{"compound": "Ta2MgO6", "space_group": "P42/mnm, #136", "system": "Zr replacing Ta (ZrTa), 1 in 8", "method": "PET-OMat-S (machine-learned potential)", "substitution energy E_sub [eV]": 0.6}
{"compound": "Hf2ScN3(10-10)", "space_group": "P-3m1, #164", "system": "8.2 Å film", "method": "SOGGA", "remark": "doubtful: it includes the strain energy of another functional's geometry", "surface formation energy [J/m^2]": 3.4}
{"compound": "W2Ta2S7Se", "space_group": "Cm, #8", "method": "HSE06+D3(BJ)", "remark": "doubtful: it includes the strain energy of another functional's geometry", "formation energy from the elements [eV atom⁻¹]": -1.1}
{"compound": "hexagonal MgB2", "method": "SevenNet-l3i5 (machine-learned potential)", "atomic volume [Å³ per atom]": 10, "experiment": "volume 9.68 Å³/atom (diffraction)"}
{"compound": "AlGaFe6", "space_group": "P4/mmm, #123", "method": "r2SCAN-L", "N(E) within ~0.4 eV of E_F [states/eV per atom]": 0.520, "spin polarization around the Fermi energy [%]": -40.05, "largest single-site spin moment (m_max) [Bohr magnetons]": 2.440}
{"compound": "Co4Ru4Si3Ge", "space_group": "Pm, #6", "method": "PET-OMat-S (machine-learned potential)", "formation energy from the elements [eV atom⁻¹]": -0.3}
{"compound": "Sn6Cu3Co", "space_group": "P21/c, #14", "method": "optPBE-vdW", "calculated E_g [eV]": 0.0}
{"compound": "Mo2TaTi2", "space_group": "R-3m, #166", "system": "neutral Ti-site vacancy (VTi), 35-atom cell", "method": "r2SCAN+rVV10", "N(E) within ~0.4 eV of E_F [states/eV per atom]": 1.016}